With DFT-PBEsol, we obtain for Ge3C (P-4m2) (remark: without LO-TO splitting) a top zone-centre optical mode of 548 cm-1.
With DFT-PBEsol, we obtain for Ni2SbBr (P-4m2, tetragonal) (remark: without LO-TO splitting) a top zone-centre optical mode of 276 cm-1.
With SevenNet-0 (machine-learned potential), we obtain for KBiO2 (potassium bismuth oxide) (R-3m, rhombohedral) (remark: without LO-TO splitting) a top zone-centre optical mode of 394 cm-1.
Calculations on hafnium germanate (Cmmm, orthorhombic) with DFT-PBE (remark: without LO-TO splitting) yield a top zone-centre optical mode of 774 cm-1.
With DFT-PBEsol, we obtain for the Nb-W compound NbW (Cmmm, orthorhombic) (+1.5% uniaxial strain along [010]) (remark: without LO-TO splitting) a top zone-centre optical mode of 237 cm-1.
With DFT (r2SCAN), we obtain for scandium thiophosphate (I-4, tetragonal) (remark: doubtful: it relaxed to a cell whose proportions differ from the given one's by over 8%; without LO-TO splitting) a top zone-centre optical mode of 540 cm-1.
Calculations on silicon(IV) iodide (P-43m, cubic) with DFT (LDA) (remark: without LO-TO splitting) yield a top zone-centre optical mode of 382 cm-1.
Calculations on ordered W0.5Mo0.5Te2 (Cm, monoclinic) with PBE+D3(BJ) (remark: without LO-TO splitting) yield a top zone-centre optical mode of 277 cm-1.
Calculations on the Co-Ag-Cu compound CoAg2Cu (P2/m, monoclinic) with EAM (force field) (remark: without LO-TO splitting) yield a top zone-centre optical mode of 232 cm-1.
Calculations on MgZrInC (magnesium zirconium indium carbide) (P-6m2, hexagonal) with SevenNet-l3i5 (machine-learned potential) (remark: without LO-TO splitting) yield a top zone-centre optical mode of 496 cm-1.
With DFT-PBEsol, we obtain for Cu2In2S3Se (C2) (remark: without LO-TO splitting) a top zone-centre optical mode of 311 cm-1.
Calculations on anti-Ruddlesden-Popper Ca4Sb2O (I4/mmm) with r2SCAN+rVV10 (remark: without LO-TO splitting) yield a top zone-centre optical mode of 353 cm-1.
Calculations on Be2Zn3S4Se (R3m, rhombohedral) with PET-MAD-S 1.6+D3(BJ) (machine-learned potential) (remark: without LO-TO splitting) yield a top zone-centre optical mode of 653 cm-1.
Calculations on Li2SbNbO6 (Amm2, orthorhombic) with MACE-MPA-0 (machine-learned potential) (remark: without LO-TO splitting) yield a top zone-centre optical mode of 854 cm-1.
Calculations on YTiO3 (Pm-3m) with DFT (LDA) (remark: without LO-TO splitting) yield a top zone-centre optical mode of 749 cm-1. As measured, YTiO3 (Pnma) has a highest zone-centre phonon of 650 cm⁻¹ (single crystal, 80 K, polarized Raman scattering).
Calculations on rock-salt ScN (Fm-3m) with DFT (r2SCAN) (remark: without LO-TO splitting) yield a top zone-centre optical mode of 306 cm-1. Experimentally, ScN (Fm-3m) has a highest zone-centre phonon of 340.7 cm⁻¹ (film, spectroscopic ellipsometry).